First-principles data

| formula | space group | case | theory | remark | ω_max(Γ) [cm^-1] | observed |
|---|---|---|---|---|---|---|
| c-boron phosphide | - | - | LDA | without LO-TO splitting | 817 | highest zone-centre phonon 794 cm⁻¹ (zinc blende, 300 K, Raman scattering) |
| Al3Co | P4/mmm | +1.6% biaxial strain in the (001) plane | r2SCAN | without LO-TO splitting | 320 | - |
| ordered Sc0.5In0.5N | R-3m | +1% biaxial strain in the (10-10) plane | PBEsol | without LO-TO splitting | 571 | - |
| rock-salt niobium mononitride | - | - | r2SCAN | without LO-TO splitting | 384 | - |
| CNTi2 | P4/mmm | - | PBE | without LO-TO splitting | 594 | - |
| SnO | - | sheet | PBE | doubtful: the differences between the cells may be largely numerical noise or rounding; without LO-TO splitting | 554 | - |
| MnNNb | I-4m2 | - | MACE-MPA-0 (machine-learned potential) | without LO-TO splitting | 634 | - |
| SbScSeTe2 | Cm | - | PET-MAD-S 1.6+D3(BJ) (machine-learned potential) | without LO-TO splitting | 232 | - |
| wurtzite Si0.5Ge0.5 | - | -1% uniaxial strain along [1-100] | GFN1-xTB (tight binding) | without LO-TO splitting | 338 | Si0.5Ge0.5 (diamond-type random alloy, Fd-3m): highest zone-centre phonon 490 cm⁻¹ (film, 300 K, Raman scattering) |
| Ag2Au3Pt | P4mm | - | PET-OMat-S (machine-learned potential) | without LO-TO splitting | 165 | - |
| molybdenum mononitride (MoN) | P63/mmc | +2% biaxial strain in the (0001) plane | LDA | without LO-TO splitting | 610 | - |
| Li3S5SeV3 | Cm | - | PET-OMAD-S (machine-learned potential) | without LO-TO splitting | 459 | - |
| lanthanum(III) oxide (La2O3) | P-3m1 | - | PBE | without LO-TO splitting | 426 | highest zone-centre phonon 408 cm⁻¹ (single crystal, Raman spectroscopy) |
| Al2CuRu | P4/mmm | - | PBEsol | without LO-TO splitting | 360 | - |
| WSiC2 | P3m1 | - | PET-OMat-S (machine-learned potential) | without LO-TO splitting | 786 | - |
| NiAg | P-6m2 | - | PET-OMat-S (machine-learned potential) | without LO-TO splitting | 228 | - |